DFT-PBEsol gives ZnInNO (Pmc2₁) a formation energy of -0.7 eV per atom.

hybrid DFT (HSE06) gives 4H-Cu a volume of 12 Å³ per atom. In experiments on Cu (Fm-3m), the volume is 11.58 Å³/atom (diffraction).

DFT (r2SCAN) gives Cs₂GeF₂Cl₄ (I4/mmm) (remark: doubtful: two programs disagree under PBEsol) a birefringence (extraordinary less ordinary index) of -0.058.

DFT (r2SCAN) predicts that zinc-blende BeSe (P = 20 GPa) has a static dielectric constant of 7.

PET-OMat-S (machine-learned potential) predicts that rhombohedral Bi (R-3m) has a lowest optical phonon at the zone centre (negative if imaginary) of 78.04 cm⁻¹.

HSEsol gives Ti₃Fe₂Zn (P4/mmm) (P = 2.5 GPa) a density of states within about 0.2 eV of the Fermi level of 0.164 states/eV per atom.

DFT (LDA) predicts that CdAs2PbO6 (R3) has a volume of 15 Å³ per atom.

MACE-MPA-0 (machine-learned potential) predicts that ZrV₂O₄ (Imma) (remark: without LO-TO splitting) has a highest zone-center phonon of 627 cm⁻¹.

DFT (r2SCAN) predicts that D019 Ti₃Ga (P6₃/mmc) has a lowest optical phonon at the zone centre (negative if imaginary) of 142.3 cm⁻¹.

PBEsol+SOC gives PdLiIn₂ (Fm3̄m) a density of states within about 0.2 eV of the Fermi level of 0.271 states/eV per atom.

MS0 gives HfNb₂RuN₄ (P3m1) a formation energy of -0.7 eV per atom.

DFT (LDA) gives MnMo₄ (R3̄m) (remark: not the ground state) a density of states within about 0.2 eV of the Fermi level of 1.092 states/eV per atom and a largest spin moment on one atom of 0.001 μB.

DFT (r2SCAN) gives Y₂Au₂In (Cmmm) a volume of 24 Å³ per atom.

DFT-PBEsol gives TiAl₂Si₂ (P3̄m1) a bulk modulus of 99 GPa.

r2SCAN+SOC gives Y₂ScAg₃ (P4/mmm) (constrained to the Y₂ScCu₃ lattice) a density of states within about 0.2 eV of the Fermi level of 0.570 states/eV per atom.

DFT (r2SCAN) predicts that ordered IrBiSe₀.₇₅S₀.₂₅ (R3) has a theoretical band gap of 0.8 eV.

SevenNet-0 (machine-learned potential) gives alpha-CsPbCl₃ (remark: without LO-TO splitting) a highest zone-center phonon of 105 cm⁻¹.

rVV10 gives TiMo₃S₆Te₂ (P3m1) a density of 5.281 g/cm³, a mean distance to the nearest neighbour of 2.502 Å, a lattice constant a of 3.348 Å, a lattice constant c of 25.37 Å and a mean distance from the Ti site to its 6 nearest neighbours of 2.456 Å.

hybrid DFT (HSE06) predicts that Ti₂GaB₆ (R3̄m) has a volume of 9 Å³ per atom.

PET-OMAD-S (machine-learned potential) predicts that CuHg₂GaSe₄ (I4̄) has a volume of 25 Å³ per atom.

HSEsol gives Na₂CuAsS₄ (I4̄2m) a volume of 22 Å³ per atom.

DFT-PBEsol gives LiAlS2 (R-3m) a theoretical band gap of 1.9 eV.

DFT (LDA) gives Sc₄CO (P2/m) (remark: doubtful: the cells may differ in a second way, such as a distortion that only some of them made, so their differences needn't come from the stated change) a density of states within about 0.2 eV of the Fermi level of 1.009 states/eV per atom.

DFT (r2SCAN) gives ordered RbSbS₀.₅Te₀.₅Se (P1) a formation energy of -0.8 eV per atom.